compound & space group & case & theory & remark & result & experiment \\
\hline
GaB2N2P & I-4m2 & at 3 GPa & DFT (PBEsol) & - & mean atomic volume 9.4 A^3/atom & - \\
tetragonal ordered BeSe$_{0.4}$Te$_{0.6}$ & I$\bar{4}$m2 & at p = 3 GPa & HSE06 hybrid DFT & - & calculated bandgap energy 2.52 eV & - \\
monoclinic ordered Zr$_{0.75}$Ti$_{0.25}$Se$_{0.5}$Te$_{1.5}$ & P2/m & ε$_{biax}$ = -1% in the (001) plane & HSE06+D3(BJ) & - & calculated bandgap energy 0.00 eV & - \\
rhombohedral In$_7$P$_2$As$_3$Sb$_2$ & R3m & -0.75% [1$\bar{1}$00] uniaxial strain & PET-OMat-S (machine-learned potential) & - & mean atomic volume 30.5 A^3/atom & - \\
trigonal In$_2$AlSb$_3$ & P3m1 & - & PET-MAD-S 1.6+D3(BJ) (machine-learned potential) & - & enthalpy of formation -0.20 eV atom⁻¹ & - \\
triclinic MgGa$_2$Se$_2$STe & P1 & - & HSE06 hybrid DFT & - & calculated bandgap energy 2.73 eV & - \\
tetragonal AgIn$_3$As$_2$S$_2$ & P$\bar{4}$m2 & at p = 3 GPa & HSE06 hybrid DFT & - & calculated bandgap energy 0.81 eV & - \\
ZrS3 & P21/m & +2.25% uniaxial strain along [100] & GFN1-xTB (tight binding) & doubtful: it relaxed to a cell whose proportions differ from the given one's by over 8%; without LO-TO splitting & highest-frequency Γ mode without LO–TO splitting 497 cm⁻¹ & unstrained ZrS3 (P21/m): highest zone-centre phonon = 530 cm⁻¹ (Raman) \\
orthorhombic Ti$_4$Co$_3$Cu & Pmmm & - & PET-OMat-S (machine-learned potential) & without LO-TO splitting & highest-frequency Γ mode without LO–TO splitting 293 cm⁻¹ & - \\
Li2Zn2PSb & R3m & - & HSE06 hybrid DFT & - & electron band mass 0.14 mₑ & - \\
BeZn5SSe5 & Pm & at 1.5 GPa & r2SCAN meta-GGA & - & static dielectric constant ε$_0$ 8.9 & - \\
cubic K$_3$SbTe$_4$ & I$\bar{4}$3m & - & r2SCAN meta-GGA & - & minimum optical phonon frequency ω$_{min}$ at the Γ point (imaginary modes negative) 37.79 cm⁻¹ & - \\